Within TM, SrInP (1 0 0) (space group P4/nmm) (8.6 Å film) (remark: doubtful: it includes the strain energy of another functional's geometry) is found to have an E$_{surf}$ of 0.82 J/m2. A two-dimensional structure of Sn$_{2}$ZrF$_{8}$ (space group C2/m) (2 layers) was studied in rVV10, where its mean nearest-neighbor separation equals 2.079 Å, its thickness d from the bottommost to the topmost atom equals 8.001 Å and its average layer-to-layer distance equals 4.960 Å. Within PBEsol+SOC, Sc$_{3}$Pt$_{2}$ (space group P$\bar{3}$m1) is found to have a density of states N(E) averaged over approximately E$_{F}$ ± 0.2 eV of 0.565 states/eV per atom. Within MVS, neutral Al$_\text{Pt}$ (12-fold site) in Pt$_{2}$PdAl (space group Fmmm) (32-atom cell) is found to have a density of states N(E) averaged over approximately E$_{F}$ ± 0.4 eV of 0.426 states/eV per atom. Mg$_{2}$AlGa$_{3}$O$_{8}$ (space group R$\bar{3}$m) was studied in HSE06 hybrid DFT, where its computed energy gap equals 5.36 eV. Mn$_\text{Mg}$ (next to 12 Mg) in Mg$_{14}$CuBi (space group P$\bar{6}$m2) (1 in 28) was studied in MACE-MPA-0 (machine-learned potential), where its ΔE$_{sub}$ equals 0.61 eV. Co$_{4}$Pt$_{4}$Ni (1 1 0) (space group I4/mmm) (11.2 Å film) was studied in EAM (force field), where its E$_{surf}$ equals 2.42 J/m2. Within HSE06 hybrid DFT, neutral V$_\text{Al}$ in Y$_{2}$ZnAl (space group Fm$\bar{3}$m) (32-atom cell) is found to have a density of states N(E) averaged over approximately E$_{F}$ ± 0.4 eV of 0.598 states/eV per atom. The (110) surface of Sc4CoNi3 (space group P4/mmm) (4.4 Å film) was studied in HSE06 hybrid DFT, where its computed energy gap equals 0.00 eV. Within PET-OMat-S (machine-learned potential), RuIr$_{4}$Co$_{3}$ (space group P4/mmm) is found to have a stiffness matrix element C44 of 204.0 GPa, a ν (Hill average) of 0.229, a longitudinal wave velocity of the polycrystalline aggregate of 5.323 km/s, a v$_{t}$ (polycrystal) of 3.157 km/s and a Debye temperature (elastic) of 442.2 K. Within PET-OMat-S (machine-learned potential), Pb$_{2}$Sn$_{2}$S$_{3}$Se (1 1 0) (space group P4mm) (11.7 Å film) is found to have an E$_{surf}$ of 0.07 J/m2. Neutral V$_\text{Ir}$ (next to 6 Ir and 6 Ru) in Ru$_{4}$Ir$_{5}$ (space group I4/mmm) (27-atom cell) was studied in r2SCAN meta-GGA, where its average outward relaxation of the first-neighbor shell around the defect equals 0.009 Å and its largest host-atom relaxation distance equals 0.033 Å. Within HSE06 hybrid DFT, Cr$_\text{Mo}$ in tetragonal strontium molybdate (1 in 4) is found to have a computed largest energy gap near the Fermi level of 4.484 eV and a computed gap between the highest occupied and lowest unoccupied levels of 4.484 eV. ordered ScP$_{0.5}$As$_{0.5}$ (11$\bar{2}$0) (space group P6$_{3}$/mmc) (5.6 Å film) was studied in MACE-MPA-0 (machine-learned potential), where its E$_{surf}$ equals 1.33 J/m2. As measured, GaP0.25As0.75 (alloy, F-43m) has a band gap of 1.72 eV (film, photoluminescence). Within HSE03, neutral V$_\text{P}$ in ordered GaP$_{0.25}$As$_{0.75}$ (space group Amm2) (32-atom cell) is found to have a computed largest energy gap near the Fermi level of 0.450 eV and a computed gap between the highest occupied and lowest unoccupied levels of 0.000 eV. Within r2SCAN meta-GGA, Pb$_\text{As}$ in cadmium diarsenide (space group I4$_{1}$22) (1 in 16) is found to have a unit-cell parameter a of 8.122 Å, a c-axis lattice parameter of 4.719 Å, a ⟨d⟩ from the doped site to its 4 NNs of 2.899 Å and an atomic volume change ΔΩ/Ω$_{0}$ of 1.907 %. Y$_{2}$Fe$_{2}$CSn$_{2}$ (space group C2/m) was studied in r2SCAN meta-GGA, where its Debye temperature (elastic) equals 337.3 K. Within GGA-PBEsol, Ta$_\text{Hf}$ (15-fold site) in Hf$_{2}$Ni$_{12}$P$_{7}$ (space group P$\bar{6}$) (1 in 4) is found to have a density of states N(E) averaged over approximately E$_{F}$ ± 0.4 eV of 0.468 states/eV per atom. Within r2SCAN meta-GGA, a (100) thin film of CaAu$_{2}$In$_{2}$ (about 9 Å thick (on the ordered crystal's own axes)) is found to have a density of states N(E) averaged over approximately E$_{F}$ ± 0.2 eV of 0.541 states/eV per atom. Within GW (G0W0@r²SCAN), the (100) surface of BrCl2RbSr (space group P4/mbm, No. 127) (7.6 Å film) (remark: doubtful) is found to have a computed E$_{g}$ (direct) of 7.991 eV. TlSe-type In$_{0.5}$Ga$_{0.5}$Se (1 0 0) (8.1 Å film) was studied in GGA-PBEsol, where its computed energy gap equals 0.00 eV. Within r2SCAN meta-GGA, AgCuGa$_{4}$ (1 0 1) (space group P4/mmm) (10.2 Å film) is found to have an E$_{surf}$ of 0.84 J/m2. S$_\text{Te}$ in B3 beryllium telluride (1 in 27) was studied in HSE06 hybrid DFT, where its ΔE$_{sub}$ equals -0.72 eV. Within r2SCAN meta-GGA, PtPd$_{2}$Au (11$\bar{2}$0) (space group C2/m) (5.6 Å film) is found to have a mean nearest-neighbor separation of 2.648 Å, a slab thickness between the outermost nuclei of 4.197 Å and a min. internuclear distance of 2.545 Å.